Computed values

Compound  Space group  System  Method  Remark  Result  experiment
Ti$_4$CN$_3$  Pm-3m  +0.5% uniaxial strain along [110]  PET-OMat-S (machine-learned potential)  -  V/N 9.8 Å3/atom  -
InGaAlSb$_3$  P3m1  -  optB88-vdW  -  lowest ω$_{opt}$(Γ) (< 0 if imaginary) 37.29 cm-1  -
cubic SrNbO$_3$  -  -  DFT (PBE)  -  unit-cell parameter a 4.062 Å; density 5.663 g/cm3; average nearest-neighbor distance 2.199 Å; minimum first-shell coordination distance d$_{min}$ of Sr 2.872 Å; maximum first-shell bond length around strontium 2.872 Å  a = 4.02 Å (cubic perovskite)
MoNbS$_4$  Cmmm  -  LAK  -  electronic density of states near the Fermi level (within about 0.2 eV) 0.643 states/eV per atom  -
Zr$_2$Ta$_3$  R-3m  -  revPBE  doubtful: it includes the strain energy of another functional's geometry  formation energy per atom 0.15 eV atom⁻¹  -
BiCoO$_2$S  Pmm2  -  DFT (PBEsol)  -  computed band gap 0.00 eV  -
RbKHo2S4  C2/m  -  DFT (PBE)  doubtful  harmonic average of the effective mass of holes over crystal directions 1.190 m_e  -
Ga2PAs  R3m  R3m order with 12% unlike pairs  GFN1-xTB (tight binding)  -  ΔE relative to the R3m ordered structure (25% unlike pairs) -0.185 meV/atom  -
Cs$_2$ZrF$_4$I$_2$  P4/mmm  -  RPBE  doubtful: it includes the strain energy of another functional's geometry  formation energy per atom -2.24 eV atom⁻¹  -
AgCu$_7$O$_4$  C2/m  +4.5% biaxial strain in the (001) plane, other dimensions held  DFT (PBEsol)  -  computed band gap 0.46 eV  -
SnSb$_7$  R3m  -0.5% uniaxial strain along [11-20]  DFT (PBE)  -  electronic density of states near the Fermi level (within about 0.2 eV) 0.328 states/eV per atom; E$_{strained}$ − E$_{unstrained}$ 0.086 meV/atom; applied uniaxial stress (σ > 0 for tension) -0.276 GPa  -
RuCo$_5$  Amm2  -1.5% biaxial strain in the (100) plane  DFT (PBE)  -  magnetic moment 1.14 μB per atom  -
Y$_6$InAlN$_8$  C2/m  -  DFT-LDA  -  density 6.259 g/cm3; average nearest-neighbor distance 2.309 Å; unit-cell parameter a 21.52 Å; b 3.358 Å; lattice constant c 5.802 Å; β angle of the conventional unit cell 94.89 degrees  -
hexagonal trisodium antimonide  -  -  DFT (PBE)  -  computed minimum direct band gap 0.442 eV  band gap = 1.1 eV (hexagonal, n-type photocathode)
ordered CdS$_{0.6}$Se$_{0.4}$  R3m  -  DFT (PBEsol)  -  computed band gap 0.65 eV  -
Bi2Te2Se  R-3m  -1.5% biaxial strain in the (0001) plane  SevenNet-0+D3(BJ) (machine-learned potential)  -  lowest ω$_{opt}$(Γ) (< 0 if imaginary) 33.00 cm-1  -
Be$_4$CdS$_5$  I-4m2  -  DFT (PBEsol)  -  computed minimum direct band gap 2.646 eV  -
SrMn$_2$As$_2$  P-3m1  no spin  DFT (PBEsol)  doubtful  ΔE vs. FM start 270.3 meV per Mn atom  -
hexagonal Cl₃FeRb  P6₃/mmc  -  HSEsol  -  largest single-site spin moment (m$_{max}$) 3.636 Bohr magnetons  ordered moment = 2 μB (for Fe, 1.6 K, neutron powder diffraction)
cubic barium dichloride  Fm-3m  +1% uniaxial strain along [001]  PBE+D3(BJ)  -  computed minimum direct band gap 5.902 eV  -
In$_2$CS  P3m1  -  DFT (PBEsol)  doubtful  G$_H$ 30.94 GPa; Young's modulus (Voigt–Reuss–Hill average) 81.37 GPa; C11 134.8 GPa; C12 61.95 GPa; C13 32.79 GPa; C33 136.5 GPa  -
HfNiGe  P4/nmm  -  DFT (PBE)  -  electronic density of states near the Fermi level (within about 0.2 eV) 0.449 states/eV per atom  -
SnSrTi$_2$O$_6$  P4/mmm  -  GW (G₀W₀@PBE)  -  computed band gap 2.86 eV  -
In$_2$GaAsSb$_2$  C2  C2 order with 56% unlike pairs  TPSS  doubtful: it includes the strain energy of another functional's geometry  formation energy per atom 0.02 eV atom⁻¹  -